Computed values

cubic BaSnO3 (Pm-3m)
functional: r2SCAN
vibrational free energy at 50 K: 54 meV/atom
vibrational free energy at 100 K: 52 meV/atom
vibrational free energy at 200 K: 40 meV/atom
vibrational free energy at 298 K: 19 meV/atom
vibrational free energy at 600 K: -83 meV/atom
vibrational free energy at 1000 K: -275 meV/atom

LN-type zinc metatitanate
functional: r2SCAN
E_hull: 35 meV/atom
cohesive energy of the solid: 5.56 eV atom⁻¹
ρ: 5.22 g cm⁻³
experiment: ZnTiO3 (R-3): density = 5.16 g/cm³

orthorhombic cesium lead bromide (Pnma)
functional: r2SCAN and r2SCAN+rVV10
largest ω_LO among the polar modes: 155 1/cm

trigonal Li2CeP2 (P-3m1)
functional: r2SCAN
upper limit of the phonon spectrum: 411 1/cm
ω_LO,max at Γ: 410 1/cm
phonon band center: 244 1/cm
T_D derived from the average phonon frequency: 468 K
largest phonon DOS gap: 13 1/cm
ZPE: 45.4 meV/atom

orthorhombic CuRhGeS4 (Imma), at 600 K
functional: r2SCAN
lattice thermal conductivity along the a axis: 5.0 W/m-K
lattice thermal conductivity κ_l in the b direction: 5.5 W/m-K
phonon thermal conductivity parallel to c: 5.6 W/m-K

monoclinic Ag2CdSnSe2S2 (C2)
functional: r2SCAN+rVV10
cell volume per atom: 26 Å³/atom

trigonal palladium metaarsenate (P-31m), at 600 K
functional: r2SCAN
lattice thermal conductivity: 9.5 W/m-K
isotopically pure lattice thermal conductivity: 9.5 W/m-K
lattice thermal conductivity at a crystallite size of 100 nm: 6.8 W/m-K
phonon thermal diffusivity: 2.7 mm²/s
isochoric heat capacity Cv: 3.53 MJ/(m³ K)
anharmonic linewidth/frequency (heat-capacity-weighted, %): 1.8

monoclinic NH4Ga(NH3)F4 (C2/m), electrons in the conduction band
functional: r2SCAN + SOC
thermoelectric power at 600 K and a carrier density of 1e+18 cm⁻³: -497 μV/K
thermoelectric power at 600 K and a carrier density of 1e+19 cm⁻³: -302 μV/K
thermoelectric power at 600 K and a carrier density of 1e+20 cm⁻³: -126 μV/K

monoclinic lead sesquioxide (P21/c)
functional: r2SCAN
static k value: 26
experiment: static permittivity = 15 (powder, 300 K, dielectric measurement)

trigonal Pd3As2S8 (P-3m1)
functional: r2SCAN+rVV10 and r2SCAN
effective LO phonon energy ħω_LO: 28 meV

orthorhombic MgZnO2 (Pmc21), Zn 2p level, reference: zinc, in space group 194
functional: r2SCAN
binding energy E_B (E_VBM = 0): 1019.53 eV
chemical shift of the core level: -2.27 eV
initial-state CLS: -4.52 eV
screening contribution to the core-level shift: 2.25 eV

trigonal lithium zirconium nitride (P-3m1)
functional: r2SCAN
minimum Li–N interatomic distance: 2.09 Å
minimum Zr–N interatomic distance: 2.25 Å

monoclinic Y2RhSi2 (C2/m)
functional: r2SCAN
remark: without LO-TO splitting
highest Γ-point phonon frequency: 348 1/cm

La2Zn6Ge3 (P-62m)
functional: r2SCAN
rms atomic displacement of lanthanum per Cartesian direction at 298 K: 0.076 Å
rms atomic displacement of zinc per Cartesian direction at 298 K: 0.110 Å
rms atomic displacement of germanium per Cartesian direction at 298 K: 0.080 Å

Cu2CdSiTeSe3 (Cm), electrons
functional: r2SCAN + SOC
remark: The undoped crystal's own electrons and holes change the coefficient by 10 μV/K or more up to 10¹⁸ per cm³ at 900 K, and the second set's often at heavier doping and lower temperature too. Those values hang on the gap, and on giving electrons and holes the same relaxation time. r2SCAN usually makes a gap too narrow. HSE06 gives these bands a gap of 1.28 eV
thermoelectric power at 900 K and a carrier density of 1e+18 cm⁻³: -325 μV/K
thermoelectric power at 900 K and a carrier density of 1e+19 cm⁻³: -218 μV/K
thermoelectric power at 900 K and a carrier density of 1e+20 cm⁻³: -119 μV/K

orthorhombic In3PS3 (Pmn21), at 300 K
functional: r2SCAN+rVV10
median phonon mean free path for heat conduction: 29 nm
median group velocity of heat-carrying phonons: 1.7 km s⁻¹
median lifetime of the phonons responsible for heat conduction: 18 ps